Computed values

- cubic cesium strontium iron oxide (Cs₂SrFeO₆) (Fm-3m): PBEsol (remark: not the ground state) magnetic moment per atom 0.6 μB/atom
- SrNiMn2 (R3m): LDA (remark: not the ground state) magnetic moment per atom 1.9 μB/atom
- TbRu2B2 (I4/mmm), -1% uniaxial strain along [110]: r²SCAN magnetic moment per atom 1.2 μB/atom
- orthorhombic tantalum tungsten vanadium sulfide (TaWV₂S₈) (Pmm2), +0.8% biaxial strain in the (010) plane: r2SCAN+D3(BJ) magnetic moment per atom 0.2 μB/atom
- rhombohedral LaFeO3 (R-3c), at 5 GPa: r²SCAN magnetic moment per atom 0.9 μB/atom [measured: LaFeO3 (orthorhombic perovskite, Pnma) at ambient pressure: saturation moment per atom = 0.0088 μB (single crystal, in a saturating field, weak ferromagnetic moment of canted antiferromagnet)]
- Co2GaGe (Fm-3m), +3% biaxial strain in the (001) plane: r²SCAN magnetic moment per atom 0.4 μB/atom
- TiAg (Pmma), -1.2% biaxial strain in the (010) plane: LDA magnetic moment per atom 0.3 μB/atom
- monoclinic intermetallic CrAu₄ (C2/m), +4.5% biaxial strain in the (001) plane, other dimensions held: LDA magnetic moment per atom 0.0 μB/atom
- ZrTiCl4F2 (I4/mmm): SOGGA magnetic moment per atom 0.2 μB/atom
- trigonal iron aluminum germanide (Fe₃Al₂Ge) (P-3m1): r2SCAN+SOC (remark: doubtful) magnetic moment per atom 0.2 μB/atom
- Sr2MnO2Cl2 (I4/mmm), +1.6% uniaxial strain along [001], other dimensions held: PBEsol magnetic moment per atom 0.6 μB/atom
- trigonal MnLaSbO₆ (P312): B1WC magnetic moment per atom 0.3 μB/atom
- trigonal lanthanum ruthenium bismuth oxide (LaRuBiO₆) (P312): OFR2 magnetic moment per atom 0.2 μB/atom
- orthorhombic manganese germanide (Mn₅Ge) (Cmmm): WC (remark: doubtful) magnetic moment per atom 0.5 μB/atom
- tetragonal Fe₂Sr₂OS₂H₂ (I4/mmm): HSE06 magnetic moment per atom 0.9 μB/atom
- Ir2MnAl (P4/mmm): WC magnetic moment per atom 1.0 μB/atom
- tetragonal copper iron iodide (Cu₂FeI₄) (I-42m): PBEsol+SOC magnetic moment per atom 0.0 μB/atom
- hexagonal SnFe₃: HSE06 magnetic moment per atom 2.2 μB/atom [measured: saturation moment per atom = 1.7 μB (single crystal, 2 K, SQUID magnetometry)]
- CoP2O6 (P-31m), on the lattice of CoAs2O6: LDA magnetic moment per atom 0.3 μB/atom
- cubic TaFePbSrO₆ (F-43m): SCAN (remark: not the ground state) magnetic moment per atom 0.5 μB/atom
- orthorhombic gadolinium cobalt germanide (GdCoGe₃) (Fmm2): PBEsol magnetic moment per atom 1.4 μB/atom
- MoBr3 (C2/m): r²SCAN magnetic moment per atom 0.0 μB/atom
- tetragonal dysprosium iridium silicide (DyIrSi₃) (I4mm), +1% uniaxial strain along [100]: HSE06 magnetic moment per atom 1.0 μB/atom
- Ag2CdVTe4 (I-42m): PBEsol magnetic moment per atom 0.1 μB/atom